Simulation summary

vdW-DF3-opt2 run on Heusler Ni₂MnSn (space group Fm3̄m) finished: a = 6.006 Å [expt.: a = 6.05 Å (L2_1 Heusler)]
r²SCAN run on orthorhombic Sb₂S₃ (remark: without LO-TO splitting) finished: highest-frequency Γ mode without LO–TO splitting = 347 1/cm
B3LYP run on IrO2 (space group P42/mnm) finished: E_f = -0.91 eV/atom [expt.: formation enthalpy = -242.7 kJ/mol (298.15 K)]
r2SCAN+rVV10, with PBEsol+U's ε∞ run on perovskite KCoF3 (space group Pm-3m) finished: static dielectric constant κ = 7.0 [expt.: static permittivity = 7.04 (capacitance at 100 kHz)]
optB88-vdW run on Ba₆BiB₃S₁₂ (space group P2₁/c) finished: a = 12.934 Å, b = 21.164 Å, c-axis length = 8.392 Å, lattice parameter β = 101.59 degrees
r2SCAN+rVV10 run on Eu₃S₄ (space group I4̄3d) finished: cohesion energy = 5.03 eV/atom
CAM-B3LYP run on monoclinic GaTe (space group C2/m), geometry: r2SCAN-rVV10 finished: calculated bandgap = 4.01 eV [expt.: band gap = 1.66 eV (298 K)]
HSE06, corrected for spin-orbit coupling run on CsAg₅Te₃ (space group P4₂/mnm) finished: calculated bandgap = 0.57 eV
rVV10 run on Pd finished: mean atomic volume = 15.8 Å³ per atom [expt.: volume = 14.71 Å³/atom (diffraction)]
HSEsol run on SnF₄ (space group I4/mmm) finished: calculated minimum direct band gap = 6.02 eV
r2SCAN+rVV10 run on orthorhombic PdS₂ finished: cohesion energy = 3.88 eV/atom
r²SCAN run on half-Heusler TiNiSb finished: E_f = -0.56 eV/atom
BEEF-vdW run on spinel FeCr2S4 (space group Fd-3m) finished: a = 10.001 Å [expt.: a = 9.966 Å (daubreeite, spinel type, 298 K, X-ray diffraction)]
PBE+D3 run on helvite (Be₃Mn₄Si₃O₁₂S) (remark: D3 may have made this false) finished: a = 8.241 Å [expt.: a = 8.294 Å (helvine)]
HSE run on Ti2AlN (space group P63/mmc) finished: mean atomic volume = 12.9 Å³ per atom
GGA-PBEsol run on AuI (space group P4₂/ncm) finished: mean atomic volume = 31.3 Å³ per atom [expt.: volume = 32.48 Å³/atom (diffraction)]
PBE+D3 run on jacobsite (MnFe₂O₄) (remark: D3 may have made this false) finished: E_f = -1.38 eV/atom [expt.: formation enthalpy = -1226 kJ/mol (cubic, 298 K)]
optB88-vdW run on Tl₃CuNb₂Se₁₂ (space group P2₁/c) finished: mean atomic volume = 27.1 Å³ per atom [expt.: volume = 26.09 Å³/atom (175 K, diffraction)]
HSE run on cubic Nb₃Sn finished: E_f = -0.28 eV/atom [expt.: NbSn0.3333 (alloy, Pm-3n): formation enthalpy = -21.59 kJ/mol, or -0.1678 eV/atom (298 K, Knudsen effusion mass spectrometry at high temperature)]
BLYP run on B2 LuPd finished: total magnetic moment per atom = 0.00 μB per atom
LC-ωPBE run on tetragonal CsPb2Br5 (space group I4/mcm), on the r2SCAN+rVV10 structure finished: calculated minimum direct band gap = 8.77 eV
GGA-PBEsol run on Co2TiGa (space group Fm-3m) finished: E_f = -0.56 eV/atom [expt.: formation enthalpy = -216.8 kJ/mol, or -0.5617 eV/atom (powder, 298 K, high-temperature direct synthesis calorimetry)]
HSEsol run on zircon-type ZrSiO₄ finished: E_f = -3.38 eV/atom [expt.: formation enthalpy = -2034.2 kJ/mol (zircon, 298 K)]
r2SCAN+D3 run on pyrite-type RuS₂ finished: a = 5.608 Å [expt.: a = 5.6 Å (pyrite, 298 K, X-ray diffraction)]
HSE06+D3 run on Pb₇O₄(BO₃)Br₃ (space group C2/c) finished: calculated minimum direct band gap = 2.73 eV
OFR2 run on demicheleite-(Br) (BiSBr) (space group Pnma) finished: a = 8.198 Å, b = 4.033 Å, c-axis length = 9.918 Å [expt.: a = 8.02, b = 4.01, c = 9.7 Å (diffraction, on the paper's own axes)]
revPBE run on CsCl-type TmCd finished: longitudinal velocity of sound = 3.21 km s⁻¹, shear wave velocity = 1.74 km s⁻¹, Debye temp. = 191 K
vdW-DF2 run on Mg₂Cu (space group Fddd) finished: a = 5.338 Å, b = 9.206 Å, c-axis length = 18.495 Å [expt.: a = 5.284, b = 9.07, c = 18.25 Å (diffraction, on the paper's own axes)]
GGA-PBEsol run on NaBO2 (space group R-3c) finished: calculated minimum direct band gap = 4.13 eV
revPBE run on ferroelectric LiNbO₃ finished: E_f = -2.43 eV/atom [expt.: formation enthalpy = -1338 kJ/mol, or -2.774 eV/atom]
r²SCAN run on UAs₂ (space group P4/nmm) finished: mean atomic volume = 21.8 Å³ per atom [expt.: volume = 21.15 Å³/atom (diffraction)]
r²SCAN run on PtHg (space group P4/mmm) finished: cohesion energy = 3.08 eV/atom